BSeCl [Amm2], -1% uniaxial strain along [010] / HISS / calculated band gap 3.31 eV
Pb2ZrTiO6 [Cm] / HSE06 / calculated band gap 3.93 eV
Hg4SSeTe2 [P3m1], on the lattice of Cd4SSeTe2 / PBEsol / calculated band gap 0.00 eV
RbAgZnS$_2$ (rubidium silver zinc sulfide) [C2/c] / DD-RSH-CAM / calculated band gap 2.85 eV [experiment: RbAgZnS2 (alloy, I4/mmm): band gap = 2.05 eV (UV-vis diffuse reflectance)]
AgAlSe$_2$ (silver aluminum selenide) [P3m1] / PBEsol+D3(BJ) / calculated band gap 0.78 eV [experiment: AgAlSe2 (I-42d): band gap = 2.55 eV]
MnPtNi4 [Cmmm], +1.5% uniaxial strain along [100], other dimensions held / HSE12s / calculated band gap 0.00 eV
CaF2-type NiSi$_2$, +2% biaxial strain in the (001) plane, other dimensions held / HSE06 / calculated band gap 0.00 eV
Ti-Ru-Pd compound Ti$_3$RuPd$_4$ [P4/mmm] / PBEsol / calculated band gap 0.00 eV
Mg$_5$HgO$_6$ (magnesium mercury oxide) [Amm2] / HSE06 / calculated band gap 1.43 eV
Hf4Se4Te3S [P3m1] / LDA / calculated band gap 0.00 eV
Pb$_2$GeSi$_5$ [P3m1] / PBEsol / calculated band gap 0.00 eV
Mg2YLu2In [P3m1] / PBEsol / calculated band gap 0.00 eV
In$_5$NP$_3$As [R3m] / LDA / calculated band gap 0.00 eV
Mn-Cu-Zn compound MnCuZn$_6$ [P4/mmm], -1% biaxial strain in the (001) plane / r²SCAN / calculated band gap 0.00 eV
ZnIn$_2$SiN$_4$ [I-42m], on the lattice of ZnIn2GeN4 / HSE06 / calculated band gap 1.89 eV
rock-salt SrS, +0.8% uniaxial strain along [111] / AM05 / calculated band gap 2.46 eV [experiment: unstrained SrS (face-centred cubic, Fm-3m): band gap = 4.3 eV]
Zr$_2$TaSi$_6$ (zirconium tantalum silicide) [C222] / HSE06 / calculated band gap 0.00 eV
Li$_3$Te (lithium telluride) [Pm-3m] / HISS+SOC / calculated band gap 0.00 eV
Sr$_2$PdSe (strontium palladium selenide) [R-3m] / LDA / calculated band gap 0.67 eV
tetragonal CsCdTlF4 [#107], in the CsMgTlF4 lattice / DD-r²SCANH+SOC / calculated band gap 6.24 eV
ZrHf2S3Se3 [P3m1], on the lattice of ZrPt2S3Se3 / LDA (remark: doubtful: the gap is so narrow that the bands may be crossed or inverted) / calculated band gap 0.03 eV
YGa2 [P6/mmm] / HSE06 / calculated band gap 0.00 eV [experiment: band gap = 0 eV (C32, a metal, no gap)]
ZrIBr$_2$ [Ama2] / sX-LDA / calculated band gap 0.00 eV
Ni-Cu compound Ni$_3$Cu [R-3m] / HSE06 / calculated band gap 0.00 eV